Cs₂TeI₆ (Fm3̄m) by HSE06 → calculated band gap 1.92 eV [expt.: optical gap 1.59 eV (UV-vis reflectance)]